compound; space group; case; theory; remark; result; lab value
CO2; Pa-3; +3% uniaxial strain along [110]; HSE06+D3; -; calculated band gap 8.53 eV; -
Hg6SSe4Te; C222; -; SevenNet-l3i5 (machine-learned potential); -; bulk modulus 42 GPa; -
BrCu3I2; Imm2; -; r2SCAN meta-GGA; -; lowest zone-centre optic mode frequency (negative when imaginary) 45.33 1/cm; -
HfSnS2Se2; Cm; -; rVV10; -; bulk modulus 31 GPa; -
Sr2Ti2P2OF2; I4/mmm; -; DFT-LDA; -; density of states N(E) averaged over approximately E_F ± 0.2 eV 0.434 states/eV per atom; -
GeIrTi; P-62m; -; MACE-MPA-0 (machine-learned potential); -; bulk modulus 208 GPa; -
O6Pb2RuTa; P4/mmm; 15 GPa; r2SCAN meta-GGA; -; cell volume per atom 12.1 Å^3/atom; -
Co2Pt2Rh; C2/m; -; PBEsol+SOC; -; "density of states N(E) averaged over approximately E_F ± 0.2 eV 1.275 states/eV per atom; largest local spin magnetic moment μ_spin 1.870 Bohr magnetons; maximum on-site orbital magnetic moment (absolute value) 0.072 Bohr magnetons"; -
calcium sulfide (CaS); P63/mmc; -; HSE06 hybrid DFT; -; "calculated density 2.119 g/cm³; avg. NN distance r_NN 2.777 Å; a-axis lattice constant 4.809 Å; length of lattice vector c 5.645 Å; average Ca-site bond length (4 nearest neighbors) 2.788 Å"; CaS (oldhamite, cubic, Fm-3m): density = 2.59 g/cm³
Bi2CdSr2; Cmc21; -; BLYP; doubtful: the gap is so narrow that the bands may be crossed or inverted; calculated direct gap E_g,dir 0.158 eV; -
lead zirconate (PbZrO3); P21/m; -; DFT (PBEsol); -; cell volume per atom 13.7 Å^3/atom; PbZrO3 (Pbam): volume = 14.25 Å³/atom (300 K, diffraction)
MoMnGaC; P-3m1; -; r2SCAN meta-GGA; -; magnetic moment 0.60 μ_B/atom; -
Al3GaN7Sc3; R3m; -; r2SCAN meta-GGA; -; directional harmonic mean hole mass ⟨1/m_h*⟩⁻¹ 0.669 m_e; -
Co2Ni5Ru2; C2/m; -; DFT (PBEsol); -; average Ru-site bond length (12 nearest neighbors) 2.502 Å; -
As7Ga2In2Sc3; I4mm; -; MACE-MPA-0 (machine-learned potential); -; cell volume per atom 21.4 Å^3/atom; -
F6GeLiRb; P312; -; HSE06 hybrid DFT; -; calculated band gap 8.66 eV; -